- orthorhombic GaCuF4 in Cmmm: r²SCAN+D4 (remark: doubtful) N(E) within ~0.2 eV of EF 0.189 states/eV per atom
- cubic PdCuAgGe in F-43m: WC N(E) within ~0.2 eV of EF 0.386 states/eV per atom, average Fermi velocity 7.444 10⁵ m/s
- monoclinic Sn2Ag3Ni3 in Pm: DFT (PBEsol) N(E) within ~0.2 eV of EF 0.515 states/eV per atom
- 1T-iridium ditelluride, (11-20) in-plane biaxial strain of -0.75%: r2SCAN meta-GGA N(E) within ~0.2 eV of EF 0.538 states/eV per atom, average Fermi velocity 6.091 10⁵ m/s
- fcc cobalt monohydride: WC N(E) within ~0.2 eV of EF 0.625 states/eV per atom, average Fermi velocity 3.536 10⁵ m/s, spin polarisation near the Fermi level -54.97 %, largest local magnetic moment (spin contribution) 1.183 Bohr magnetons [experiment: ordered moment = 1.3 μB (powder, for Co)]
- tetragonal AlNiCo in I4mm, +1.5% [110] uniaxial strain: DFT (PBE) N(E) within ~0.2 eV of EF 1.384 states/eV per atom, average Fermi velocity 1.863 10⁵ m/s, spin polarisation near the Fermi level -63.86 %, largest local magnetic moment (spin contribution) 1.015 Bohr magnetons, E_strained − E_unstrained 1.074 meV per atom, axial stress under uniaxial loading (tensile positive) 2.220 GPa
- trigonal Pd2CoSi6 in P-3m1: RPBE N(E) within ~0.2 eV of EF 0.200 states/eV per atom
- hexagonal molybdenum monophosphide in P-6m2, (10-10) in-plane biaxial strain of -1%: r2SCAN meta-GGA N(E) within ~0.2 eV of EF 0.374 states/eV per atom, average Fermi velocity 6.400 10⁵ m/s, E_strained − E_unstrained 4.621 meV per atom, mean in-plane stress (negative in compression) -4.992 GPa
- hexagonal Hg4CuAs3 in P-6m2: AM05 N(E) within ~0.2 eV of EF 0.350 states/eV per atom
- rhombohedral In2PBi in R3m: r²SCAN+rVV10 N(E) within ~0.2 eV of EF 0.135 states/eV per atom
- monoclinic IrNb2ZrSi4 in Pm: DFT (PBEsol) N(E) within ~0.2 eV of EF 0.442 states/eV per atom
- YO in F-43m, -2% biaxial strain in the (110) plane: DFT (PBEsol) N(E) within ~0.2 eV of EF 0.743 states/eV per atom, average Fermi velocity 3.989 10⁵ m/s, E_strained − E_unstrained 8.726 meV per atom, mean in-plane stress (negative in compression) -3.841 GPa
- Pb2RuTiO6 in I4/m: r2SCAN meta-GGA N(E) within ~0.2 eV of EF 0.230 states/eV per atom, spin polarisation near the Fermi level -100 %, largest local magnetic moment (spin contribution) 1.439 Bohr magnetons
- rhombohedral TiZrGe2 in R-3m: DFT (PBE) N(E) within ~0.2 eV of EF 0.271 states/eV per atom
- famatinite Cu3SbS4 in I-42m, (001) in-plane biaxial strain of -1%: DFT (PBEsol) N(E) within ~0.2 eV of EF 0.242 states/eV per atom, E_strained − E_unstrained 1.014 meV per atom, mean in-plane stress (negative in compression) -0.818 GPa
- tetragonal TaNbB2 in P4/mmm: DFT-LDA N(E) within ~0.2 eV of EF 0.207 states/eV per atom, average Fermi velocity 5.426 10⁵ m/s
- tetragonal SnRuSr2O6 in I4/m: RPBE N(E) within ~0.2 eV of EF 0.500 states/eV per atom, spin polarisation near the Fermi level -99.95 %, largest local magnetic moment (spin contribution) 1.402 Bohr magnetons
- hexagonal SnC7 in P-6m2: PBE+D3(BJ) N(E) within ~0.2 eV of EF 0.099 states/eV per atom
- CoPdSbAs in Pmm2, +1.2% biaxial strain in the (001) plane: LAK (remark: doubtful: the k-mesh, or the interpolation on it, may be too coarse) N(E) within ~0.2 eV of EF 0.544 states/eV per atom
- IrNiSi2 in Pmn21, +1.5% biaxial strain in the (001) plane: DFT (PBE) N(E) within ~0.2 eV of EF 0.184 states/eV per atom, E_strained − E_unstrained 5.944 meV per atom, mean in-plane stress (negative in compression) 4.687 GPa
- tetragonal Cu2NbTi in P4mm: optB88-vdW N(E) within ~0.2 eV of EF 0.586 states/eV per atom, average Fermi velocity 3.409 10⁵ m/s
- Cr3Si-type PtV3: DFT (PBE) N(E) within ~0.2 eV of EF 1.392 states/eV per atom
- orthorhombic Cu3Ni3Sb2 in Pmm2: DFT-LDA N(E) within ~0.2 eV of EF 0.528 states/eV per atom
- tetragonal Au3Pd in I4/mmm, +1.5% [001] uniaxial strain: vdW-DF-cx N(E) within ~0.2 eV of EF 0.334 states/eV per atom, average Fermi velocity 8.975 10⁵ m/s
- L12 Pt3Y: r2SCAN meta-GGA (remark: doubtful) N(E) within ~0.2 eV of EF 0.643 states/eV per atom, average Fermi velocity 4.306 10⁵ m/s
- cubic Nb2Zr in Fd-3m: DFT (PBEsol) N(E) within ~0.2 eV of EF 1.784 states/eV per atom, Voigt–Reuss–Hill shear modulus 29.99 GPa, VRH Young's modulus 84.33 GPa, C11 185.1 GPa, C12 132.0 GPa, C44 32.55 GPa
- nickel hexathiohypodiphosphate, free-standing 2D crystal, biaxial in-plane strain ε = +1.5%: DFT-LDA (remark: doubtful) N(E) within ~0.2 eV of EF 0.605 states/eV per atom, E_strained − E_unstrained 5.028 meV per atom, mean in-plane 2D stress (positive = tensile) 1.873 N/m
- cubic WTi in Pm-3m, +1.2% [111] uniaxial strain: PW91 N(E) within ~0.2 eV of EF 1.696 states/eV per atom, average Fermi velocity 4.389 10⁵ m/s
- rhombohedral MoRuN2 in R-3m, pressurized to 2 GPa: DFT (PBEsol) N(E) within ~0.2 eV of EF 0.667 states/eV per atom, average Fermi velocity 4.781 10⁵ m/s
- Sr2TiRuO6 in P4/mmm, at 4 GPa: r2SCAN meta-GGA N(E) within ~0.2 eV of EF 0.125 states/eV per atom
- CaMgHfGe2 in Cmmm, +2% biaxial strain in the (001) plane, other dimensions held: DFT (PBEsol) N(E) within ~0.2 eV of EF 0.313 states/eV per atom, E_strained − E_unstrained 8.654 meV per atom, mean in-plane stress (negative in compression) 3.309 GPa
- rhombohedral Cu3InO2 in R-3m, (0001) in-plane biaxial strain of +1.2%: r2SCAN meta-GGA N(E) within ~0.2 eV of EF 0.047 states/eV per atom, E_strained − E_unstrained 0.653 meV per atom, mean in-plane stress (negative in compression) 0.588 GPa